{"formula": "rhombohedral ordered HgS0.5Se0.5", "sg": "R-3m", "xc": "MS2", "remark": "doubtful: it includes the strain energy of another functional's geometry", "energy of formation [eV/atom]": -0.06}
{"formula": "orthorhombic TaPb2FeO6", "sg": "Pmma", "xc": "PBEsol+U", "remark": "not the ground state", "largest spin moment on one atom [μB]": 4.321, "measured": "TaPb2FeO6 (alloy, R3m): ordered moment = 3.08 μB (for Fe, 10 K, neutron powder diffraction)"}
{"formula": "α-quartz silicon dioxide", "sg": "P3221", "xc": "MACE-MPA-0 (machine-learned potential)", "energy relative to the Pna21 structure [meV/atom]": 10.10}
{"formula": "cubic In2NiO4", "sg": "Fd-3m", "xc": "rVV10", "net moment [μB/atom]": 0.29}
{"formula": "orthorhombic WTa", "sg": "Cmmm", "xc": "DFT-PBEsol", "longest distance from Ta to its first shell of neighbours [Å]": 2.788}
{"formula": "Hf2ZrMoN4", "sg": "P4mm", "xc": "PET-OMat-S (machine-learned potential)", "bulk modulus [GPa]": 254}
{"formula": "ordered GaTe0.25Se0.5S0.25", "case": "two-dimensional structure", "xc": "DFT-PBE", "hole mass (harmonic mean over directions) [m_e]": 0.223}
{"formula": "ordered Sn0.5Ge0.5Se", "case": "two-dimensional structure, +1% uniaxial strain along the shortest lattice vector", "xc": "DFT-PBE", "transverse strain in the plane [%]": -0.916}
{"formula": "monoclinic In2PdNi", "sg": "C2/m", "case": "constrained to the NiAuIn2 lattice", "xc": "DFT-r2SCAN", "calculated band gap [eV]": 0.00}
{"formula": "gallium(III) phosphide (GaP)", "xc": "PBEsol+D3", "calculated smallest direct gap [eV]": 1.994, "measured": "smallest direct gap = 2.9 eV (sphalerite)"}
{"formula": "orthorhombic carbon dioxide (CO2)", "sg": "Ima2", "xc": "revPBE+D3(BJ)", "volume [Å³/atom]": 9.4, "measured": "CO2 (Pa-3): volume = 14.82 Å³/atom (150 K, diffraction)"}
{"formula": "rhombohedral ordered Ga0.5Al0.5", "sg": "R-3m", "case": "biaxially strained by -3% in the (0001) plane", "xc": "PET-OMAD-S (machine-learned potential)", "volume [Å³/atom]": 16.3}
{"formula": "monoclinic Ni3IrGe2Si2", "sg": "Pm", "case": "biaxially strained by +3% in the (001) plane", "xc": "PET-OMat-S (machine-learned potential)", "volume [Å³/atom]": 13.9}
{"formula": "orthorhombic ordered In0.8Ga0.2Sb0.6P0.4", "sg": "Imm2", "xc": "PET-MAD-S 1.6 (machine-learned potential)", "volume [Å³/atom]": 29.6}
{"formula": "GeBi2Te4", "case": "two-dimensional structure, -0.8% in-plane uniaxial strain perpendicular to the shortest lattice vector", "xc": "DFT-PBE", "remark": "doubtful: the k-points may have missed a band edge, or a crossing of bands", "hole mass (harmonic mean over directions) [m_e]": 0.451}
{"formula": "tetragonal Mn2BaSb2", "sg": "I4/mmm", "xc": "DFT-PBE", "remark": "not the ground state", "density of states within about 0.2 eV of the Fermi level [states/eV per atom]": 0.852, "spin polarisation near the Fermi level [%]": -40.70, "largest spin moment on one atom [μB]": 3.423, "measured": "ordered moment = 3.83 μB (tetragonal ThCr2Si2-type, single crystal, for Mn, 6 K, single-crystal neutron diffraction)"}
{"formula": "monoclinic ordered Si0.5Ge2.5N4", "sg": "Pm", "case": "biaxially strained by +0.75% in the (001) plane", "xc": "HSE06@PBE", "calculated smallest direct gap [eV]": 3.958}
{"formula": "trigonal W2VCN2", "sg": "P3m1", "case": "2 GPa", "xc": "DFT-PBEsol", "volume [Å³/atom]": 11.5}
{"formula": "β-Mg3As2", "sg": "P-3m1", "case": "+1% biaxial strain in the (10-10) plane", "xc": "GW (G0W0 from PBE)", "remark": "doubtful: the k-points may have missed a band edge, or a crossing of bands", "calculated band gap [eV]": 1.33, "measured": "unstrained Mg3As2 (cubic, Ia-3): band gap = 2.6 eV"}
{"formula": "tetragonal Ge2Si", "sg": "I-4m2", "case": "biaxially strained by +2% in the (001) plane", "xc": "MACE-MPA-0 (machine-learned potential)", "remark": "without LO-TO splitting", "top optical phonon [cm-1]": 324}
{"formula": "Th2PO2I", "sg": "P4mm", "xc": "DFT-PBEsol", "elastic Debye temperature [K]": 264.8}
{"formula": "tetragonal ordered InP0.5As0.5", "sg": "P-4m2", "case": "-2% uniaxial deformation along [001]", "xc": "DFT-HSE06", "calculated band gap [eV]": 0.66}
{"formula": "germanium monoselenide (GeSe)", "case": "two-dimensional structure, both in-plane lattice constants changed by +0.5%", "xc": "DFT-HSE06", "calculated band gap [eV]": 3.01}
{"formula": "carbon (C)", "case": "two-dimensional structure, +3% uniaxial strain along the shortest lattice vector", "xc": "DFT-PBE", "remark": "without LO-TO splitting", "top optical phonon [cm-1]": 1520}
{"formula": "tetragonal OsZrSr2O6", "sg": "P4/mmm", "xc": "MACE-MPA-0 (machine-learned potential)", "elastic constant C44 [GPa]": 54.54}
{"formula": "monoclinic HfSi2O6", "sg": "C2/c", "xc": "DFT-PBE", "remark": "doubtful", "mean electron mass [m_e]": 1.07}
{"formula": "L10 ZnPt", "sg": "P4/mmm", "xc": "CHGNet 0.3.0 (machine-learned potential)", "remark": "doubtful: it relaxed to a cell whose proportions differ from the given one's by over 8%; without LO-TO splitting", "top optical phonon [cm-1]": 126}
{"formula": "PbS2O5", "sg": "P21/c", "xc": "MACE-MPA-0 (machine-learned potential)", "remark": "doubtful: it relaxed to a cell whose proportions differ from the given one's by over 8%", "bulk modulus [GPa]": 10}
{"formula": "ScAl3N4", "sg": "P3m1", "xc": "WC", "mean electron mass [m_e]": 0.93}
{"formula": "Ti2GeO6", "sg": "C222", "xc": "DFT-HSE06", "calculated smallest direct gap [eV]": 5.362}
{"formula": "monoclinic ZnCd2S2Se", "sg": "Cm", "xc": "DFT (LDA)", "volume [Å³/atom]": 23.1}
{"formula": "wolfram (W)", "xc": "DFT (LDA)", "volume [Å³/atom]": 15.4, "measured": "volume = 15.85 Å³/atom (diffraction)"}